First-principles data

Task: estimate the r2SCAN result for NiRhPdGa (F-43m, No. 216).
Answer: formation energy per atom -0.38 eV/atom

Q: What does PBEsol give for BaIn2 (P6/mmm, No. 191)?
A: The formation energy per atom is -0.45 eV/atom.

Task: estimate the PBEsol result for HfTiPd4 (Pmma, No. 51).
Answer: formation energy per atom -0.73 eV/atom

Q: What does HSE06 give for Sc3Ga2Al2N7 (R3m)?
A: The formation energy per atom is -1.24 eV/atom.

Q: What does rev-vdW-DF2 give for MgAl2SnO6 (P-3m1)?
A: The formation energy per atom is -2.61 eV/atom.

Task: estimate the revTPSS result for CoAg3C6N6 (P-31m, No. 162) (remark: doubtful: it includes the strain energy of another functional's geometry).
Answer: formation energy per atom 0.41 eV/atom

Q: What does SevenNet-l3i5 (machine-learned potential) give for In4AlP4Sb (Imm2)?
A: The formation energy per atom is -0.26 eV/atom.

Task: estimate the RPA@r2SCAN result for MgZrPdAg (F-43m) (remark: doubtful: it includes the strain energy of another functional's geometry).
Answer: formation energy per atom -0.38 eV/atom

Task: estimate the LDA result for HfRh6Sn (P4/mmm, No. 123) (remark: doubtful: it includes the strain energy of another functional's geometry).
Answer: formation energy per atom -0.51 eV/atom

Task: estimate the SCAN result for Cu2RhAl3 (P4/mmm) (remark: doubtful: it includes the strain energy of another functional's geometry).
Answer: formation energy per atom -0.65 eV/atom

Task: estimate the r2SCAN+D3(BJ) result for C10H10I4N2Zn (P2_1/c, No. 14).
Answer: formation energy per atom -0.24 eV/atom

Task: estimate the HSE06 result for YZnIn (Imm2, No. 44) (remark: doubtful: it includes the strain energy of another functional's geometry).
Answer: formation energy per atom -0.54 eV/atom

Task: estimate the SevenNet-0 (machine-learned potential) result for Cr2Fe3Sn3 (Pmmm, No. 47).
Answer: formation energy per atom 0.21 eV/atom

Task: estimate the r2SCAN result for AgTi4 (R-3m, No. 166).
Answer: formation energy per atom 0.07 eV/atom

Q: What does PBEsol give for Ag2HfSeO6 (R3, No. 146)?
A: The formation energy per atom is -1.30 eV/atom.

Q: What does PBEsol give for LaZn3Al (I4mm, No. 107)?
A: The formation energy per atom is -0.36 eV/atom.

Q: What does r2SCAN give for LaY2Lu3O9 (Cm, No. 8)?
A: The formation energy per atom is -3.82 eV/atom.

Task: estimate the PET-OMat-S (machine-learned potential) result for PbZn6Te7 (R3m, No. 160).
Answer: formation energy per atom -0.42 eV/atom

Task: estimate the r2SCAN+rVV10 result for BaSnHf2O6 (Fm-3m, No. 225).
Answer: formation energy per atom -3.16 eV/atom

Q: What does r2SCAN+SOC give for V2GaC MAX phase?
A: The formation energy per atom is -0.62 eV/atom.

Task: estimate the r2SCAN+D3(BJ) result for C2F6O (P2_1/m, No. 11) (remark: doubtful: it includes the strain energy of another functional's geometry).
Answer: formation energy per atom -1.31 eV/atom

Task: estimate the PBEsol result for Fe3Pt2PdNi6 (Pmm2, No. 25).
Answer: formation energy per atom -0.11 eV/atom

Q: What does HSE06 give for Hg3S2Se (R3m, No. 160) (remark: doubtful: it includes the strain energy of another functional's geometry)?
A: The formation energy per atom is -0.26 eV/atom.

Task: estimate the r2SCAN result for CaFeAgSi2 (I-4m2, No. 119) (remark: not the ground state; doubtful).
Answer: formation energy per atom -0.25 eV/atom

Task: estimate the r2SCAN result for ZnFe3S4 (P-43m, No. 215) (remark: not the ground state; doubtful).
Answer: formation energy per atom -0.02 eV/atom

Task: estimate the HSE06 result for Ca3Sc2O6 (I4/mmm, No. 139).
Answer: formation energy per atom -3.18 eV/atom

Task: estimate the PBEsol result for RbHgNO3Cl2 (P6_3/mmc, No. 194).
Answer: formation energy per atom -0.94 eV/atom

Q: What does SevenNet-0 (machine-learned potential) give for PdPt2Ni8 (C2/m, No. 12)?
A: The formation energy per atom is 0.00 eV/atom.

Q: What does MACE-MPA-0 (machine-learned potential) give for RhCo6Pt (P-6m2)?
A: The formation energy per atom is -0.03 eV/atom.

Q: What does AM05 give for MoB (I41/amd) (remark: doubtful: it includes the strain energy of another functional's geometry)?
A: The formation energy per atom is -0.59 eV/atom.
Experimentally, MoB (I41/amd) has a formation enthalpy of -104 kJ/mol (at 298 K).

Task: estimate the MACE-MPA-0 (machine-learned potential) result for Fe2CoGe (P4/mmm, No. 123).
Answer: formation energy per atom -0.09 eV/atom

Task: estimate the PET-OMat-S+D3(BJ) (machine-learned potential) result for HgZn3Se2Te2 (Pmm2, No. 25).
Answer: formation energy per atom -0.40 eV/atom